DFT results

GeS<sub>2</sub>-II, start: r²SCAN by GW (G0W0@r2SCAN) => computed energy band gap 4.09 eV; vs experiment: GeS2 (phase not stated): band gap 3.4 eV
hexagonal diamond Si in P63/mmc by hybrid DFT (HSE06) => computed energy band gap 0.95 eV; vs experiment: band gap 1.2 eV (4-layer polytype, optical transmission)
MgTl<sub>2</sub>F<sub>8</sub> in C2/m by r2SCAN+rVV10 => computed energy band gap 2.81 eV
GaAu<sub>3</sub>Li in P2<sub>1</sub>/m by DFT (r2SCAN) => computed energy band gap 0.00 eV
Hg27TeS26 in F-43m by HSEsol => computed energy band gap 0.25 eV
ordered Mg<sub>2.5</sub>Zn<sub>0.5</sub>N<sub>2</sub> in Pmmn, start: r²SCAN by GW (G0W0@r2SCAN) => computed energy band gap 2.45 eV
Hf2ZrO in Cc by r2SCAN+rVV10 => computed energy band gap 0.00 eV
Pt<sub>6</sub>TiY in P4/mmm by DFT (r2SCAN) => computed energy band gap 0.00 eV
MnCuNaSe<sub>2</sub> in P3m1 by hybrid DFT (HSE06) => computed energy band gap 1.84 eV
La2S3 in Pnma by hybrid DFT (HSE06) => computed energy band gap 1.72 eV; vs experiment: La2S3 (phase not stated): band gap 2.91 eV
GaRhGe in P2<sub>1</sub>/m by DFT (r2SCAN) => computed energy band gap 0.00 eV
ordered MgSe<sub>0.5</sub>S<sub>0.5</sub> in P-4m2 by DD-r2SCANH with spin-orbit coupling => computed energy band gap 4.76 eV
Zn8Sc15SbO32 in R-3m by hybrid DFT (HSE06) => computed energy band gap 2.57 eV
Cd<sub>2</sub>Rh<sub>2</sub>B in Cmcm by hybrid DFT (HSE06) => computed energy band gap 0.00 eV
Zr<sub>8</sub>Cr<sub>8</sub>ZnAg<sub>7</sub>S<sub>32</sub> in Fmm2 by DFT (r2SCAN) => computed energy band gap 0.00 eV
LiMgAlSe3 in P21 by DD-r2SCANH with spin-orbit coupling => computed energy band gap 4.73 eV
Nb<sub>8</sub>Pr<sub>7</sub>SrO<sub>32</sub> in C2 by hybrid DFT (HSE06) (remark: 4f levels left out) => computed energy band gap 0.00 eV
thortveitite-type Mg<sub>2</sub>P<sub>2</sub>O<sub>7</sub> by hybrid DFT (HSE06) => computed energy band gap 7.56 eV
Cu2CdGeTe2Se2 in Fmm2 by hybrid DFT (HSE06) => computed energy band gap 0.61 eV
Cu16CoGa15Se24S8 in P1 by hybrid DFT (HSE06) => computed energy band gap 0.00 eV
Ge<sub>3</sub>TeSe<sub>2</sub> in C2/m by hybrid DFT (HSE06) => computed energy band gap 0.11 eV
Cu4TiTe4 in I-42m by hybrid DFT (HSE06) => computed energy band gap 1.56 eV
ordered KBr<sub>0.5</sub>Cl<sub>0.5</sub> in R-3m by hybrid DFT (HSE06) => computed energy band gap 5.86 eV
orthorhombic SmPtGa$_{4}$ in Cmcm by DFT (r2SCAN) (remark: 4f levels left out) => computed energy band gap 0.00 eV
α-SrSiO<sub>3</sub> in C2/c by evGW0 => computed energy band gap 8.20 eV
PbSnB<sub>2</sub>O<sub>6</sub> in R-3 by r2SCAN+rVV10 => computed energy band gap 4.00 eV
AgPd2Se3 in P-3m1 by hybrid DFT (HSE06) => computed energy band gap 0.16 eV
BiLiGe<sub>3</sub>Te<sub>5</sub> in Cm by hybrid DFT (HSE06) => computed energy band gap 1.04 eV
PbTiTeO6 in P312 by DD-r2SCANH with spin-orbit coupling => computed energy band gap 3.45 eV
Bi<sub>2</sub>W<sub>3</sub>O<sub>16</sub>Te<sub>2</sub> in C2/c by HSE06 with spin-orbit coupling => computed energy band gap 3.95 eV
GaZnPS in R3m by QSGW => computed energy band gap 3.44 eV
Ir<sub>2</sub>La<sub>3</sub>B<sub>2</sub>N<sub>3</sub> in I4/mmm by hybrid DFT (HSE06) => computed energy band gap 0.00 eV